DFT results

According to SevenNet-l3i5 (machine-learned potential), Rb3Ta2NbO9 (space group P-3m1) has a lowest optical-branch frequency at the BZ center (negative for an imaginary mode) of -189.8 cm^-1. According to MACE-MPA-0 (machine-learned potential), Ga$_{4}$PAsSb$_{2}$ (space group I$\bar{4}$, No. 82) has a lowest optical-branch frequency at the BZ center (negative for an imaginary mode) of 64.59 cm^-1. According to DFT-PBEsol, CdZnIn$_{4}$O$_{8}$ (space group F$\bar{4}$3m, No. 216) has a lowest optical-branch frequency at the BZ center (negative for an imaginary mode) of 76.77 cm^-1 and an optical anisotropy Δn (n$_{e}$ − n$_{o}$) of 0.000. At the GFN1-xTB (tight binding) level, InGaN$_{2}$ (space group R$\bar{3}$m, No. 166) (at a pressure of 8 GPa) shows a lowest optical-branch frequency at the BZ center (negative for an imaginary mode) of 116.3 cm^-1. According to rev-vdW-DF2, cubic perovskite CsGeBr$_{3}$ has a lowest optical-branch frequency at the BZ center (negative for an imaginary mode) of -70.54 cm^-1. According to PET-OMat-S (machine-learned potential), Zn$_{2}$SeTe (space group P3m1, No. 156) (+1.5% (11$\bar{2}$0) biaxial strain) has a lowest optical-branch frequency at the BZ center (negative for an imaginary mode) of 44.67 cm^-1. According to PET-OMAD-S (machine-learned potential), Ba$_{2}$LaNbO$_{6}$ (space group C2/m, No. 12) (-1.2% (001) biaxial strain) has a lowest optical-branch frequency at the BZ center (negative for an imaginary mode) of 82.64 cm^-1. According to PET-OMat-S (machine-learned potential), Mg3SSeTe (space group P3m1) has a lowest optical-branch frequency at the BZ center (negative for an imaginary mode) of 24.75 cm^-1. According to DFT-PBE, PbSnS$_{2}$ (space group R$\bar{3}$m, No. 166) has a lowest optical-branch frequency at the BZ center (negative for an imaginary mode) of -39.57 cm^-1. At the PET-OMAD-S (machine-learned potential) level, Na$_{3}$AsSe$_{4}$ (space group I$\bar{4}$3m, No. 217) shows a lowest optical-branch frequency at the BZ center (negative for an imaginary mode) of 60.56 cm^-1. According to DFT-PBEsol, wurtzite AlP (space group P6$_{3}$mc, No. 186) (at a pressure of 1.5 GPa) has a lowest optical-branch frequency at the BZ center (negative for an imaginary mode) of 94.75 cm^-1 and a mean clamped-ion dielectric constant of 8.396. When AlP (zinc-blende, F-43m) at ambient pressure is measured, the electronic permittivity is 7.5. At the DFT-PBEsol level, MgZrCSe (space group P3m1, No. 156) shows a lowest optical-branch frequency at the BZ center (negative for an imaginary mode) of 97.66 cm^-1. According to PBE+D3, ZnAlC (space group F$\bar{4}$3m, No. 216) has a lowest optical-branch frequency at the BZ center (negative for an imaginary mode) of 162.2 cm^-1. At the DFT-PBEsol level, GeSi$_{3}$O$_{8}$ (space group Immm, No. 71) (+3% biaxial strain parallel to (010), zero out-of-plane strain) shows a lowest optical-branch frequency at the BZ center (negative for an imaginary mode) of 197.7 cm^-1. According to r²SCAN+D3(BJ), Cs$_{2}$SiF$_{6}$ (space group Fm$\bar{3}$m, No. 225) has a lowest optical-branch frequency at the BZ center (negative for an imaginary mode) of 69.16 cm^-1, a mean clamped-ion dielectric constant of 1.988, a directionally averaged long-wavelength refractive index of 1.410 and an optical anisotropy Δn (n$_{e}$ − n$_{o}$) of 0.000. Experimentally, it has a refractive index of 1.39 (at 589.3 nm). At the PBE+D3(BJ) level, WMoS$_{4}$ (space group P$\bar{6}$m2, No. 187) (under uniaxial strain of +2% in the [11$\bar{2}$0] direction, other dimensions fixed) shows a lowest optical-branch frequency at the BZ center (negative for an imaginary mode) of 31.40 cm^-1. According to PBE+D3, AlBNAs (space group P-6m2) (at 4.5 GPa) has a lowest optical-branch frequency at the BZ center (negative for an imaginary mode) of -96.76 cm^-1. At the PET-OMAD-S (machine-learned potential) level, cubic CaTiO3 (space group Pm-3m) (at 3 GPa) shows a lowest optical-branch frequency at the BZ center (negative for an imaginary mode) of -122.1 cm^-1. According to PET-OMat-S (machine-learned potential), RhCuSbAs (space group P3m1, No. 156) has a lowest optical-branch frequency at the BZ center (negative for an imaginary mode) of 84.70 cm^-1. At the MACE-MPA-0 (machine-learned potential) level, WC-type NbN (space group P$\bar{6}$m2, No. 187) (-1.6% (0001) biaxial strain) shows a lowest optical-branch frequency at the BZ center (negative for an imaginary mode) of 533.9 cm^-1. According to DFT-PBEsol, ScLuO$_{3}$ (space group R$\bar{3}$c, No. 167) has a lowest optical-branch frequency at the BZ center (negative for an imaginary mode) of -249.9 cm^-1. According to DFT-PBEsol, gamma-CuBr (space group F$\bar{4}$3m, No. 216) (uniaxially strained by +1% along [111]) has a lowest optical-branch frequency at the BZ center (negative for an imaginary mode) of 145.4 cm^-1. At the r²SCAN+rVV10 level, hexagonal graphite (C) (-1% (0001) biaxial strain) shows a lowest optical-branch frequency at the BZ center (negative for an imaginary mode) of 46.62 cm^-1. According to Tersoff (force field), Ge3Si5 (space group Pmm2) (+4.5% biaxial strain in the (001) plane) has a lowest optical-branch frequency at the BZ center (negative for an imaginary mode) of 121.0 cm^-1.